DFT results

Calculations on the (101) surface of Ta-Cu compound TaCu5 (P4/mmm) (film thickness 5.2 Å) with r2SCAN+SOC yield a work function Φ of 4.57 eV. Calculations on Fe substituting for Ni (4-fold site) in Ca2Ni3ZnSi4 (calcium nickel zinc silicide) (C222) (site fraction 1/9) with PBEsol yield a density of states within about 0.4 eV of the Fermi energy of 0.476 states/eV per atom, a spin polarization near the Fermi level of -4.26 % and a largest local magnetic moment (spin contribution) of 1.529 μ_B. With HSE06, we obtain for HfWPd2Si2 (hafnium tungsten palladium silicide) (Pmn2_1) an atomic volume of 15.0 Å3/atom. Calculations on the (10-10) surface of Sr-Cu compound SrCu3 (P6_3/mmc) (film thickness 10.8 Å) with HISS yield a calculated energy band gap of 0.00 eV. Calculations on the (100) surface of CaWO4 (calcium tungsten oxide) (I4_1/amd) (film thickness 3.7 Å) with PBEsol yield an E_vac − E_CBM of 2.86 eV. Calculations on ordered Rb2S0.5Se0.5 (R-3m) with PBEsol+D3 (remark: doubtful) yield a hole conductivity effective mass (directional harmonic mean) of 3.004 mₑ. With PBEsol, we obtain for a neutral F monovacancy (11-fold site) in CaF2 (calcium difluoride) (P-62m) (Ca-rich case, periodic cell with 54 atoms) a ΔEf of 0.63 eV. With HSE06, we obtain for La substituting for Sc in Sc2TiSnN (scandium titanium tin nitride) (P4/mmm) (site fraction 1/12) a substitutional energy of 1.26 eV. Calculations on ordered ZnTa1.5Nb0.5N4 (R-3m) with PBEsol yield a mass per unit volume of 8.872 g/cm³, an average nearest-neighbor distance of 2.052 angstrom, an a-axis length of 6.150 angstrom, a lattice constant c of 15.06 angstrom, a mean nearest-neighbour (NN) distance of tantalum for a coordination number of 6 of 2.088 angstrom and a mean nearest-neighbour (NN) distance of niobium for a coordination number of 6 of 2.090 angstrom. With HSE06, we obtain for the (100) surface of Ba-Sn-Bi compound Ba2SnBi2 (P4/mbm) (film thickness 16.8 Å) (remark: doubtful: it includes the strain energy of another functional's geometry) a surface formation energy of 0.31 J m⁻². Calculations on ordered Zr2CTe0.5Se0.5 (P-6m2) with PBEsol yield an atomic volume of 16.8 Å3/atom. Calculations on Bi substituting for Se (site 1 of 2) in SeS2 (selenium disulphide) (P1) (site fraction 1/12) with mBEEF yield a total magnetization of the cell of 0.999 μ_B and a largest local magnetic moment (spin contribution) of 0.366 μ_B. With mBEEF, we obtain for Y substituting for Au (next to 10 Au and 2 Sn) in Au-Sn compound Au5Sn (R32) (site fraction 1/20) (remark: doubtful: it includes the strain energy of another functional's geometry) a substitutional energy of -2.53 eV. As measured, CrPt3 (Pm-3m) has a volume of 14.52 Å³/atom (diffraction). With TM, we obtain for CrPt3 (P63/mmc) an atomic volume of 14.5 Å3/atom. Measurements on TiNbMoAl (bcc, Im-3m) find a density of 6.5 g/cm³. With r2SCAN, we obtain for the Ti-Nb-Mo-Al compound TiNbMoAl (P4mm) an a-axis length of 3.270 angstrom, a lattice constant c of 6.138 angstrom, a mass per unit volume of 6.673 g/cm³, an average nearest-neighbor distance of 2.748 angstrom and a shortest interatomic distance of 2.722 angstrom. Calculations on ordered LuCuCoAs0.5P1.5 (C2) with PBEsol+DMFT yield a largest long-lived d-shell local moment in the paramagnetic state of 0.119 μ_B, a largest instantaneous d-shell moment m_inst of 1.333 μ_B and a mass enhancement m*/m of 1.198.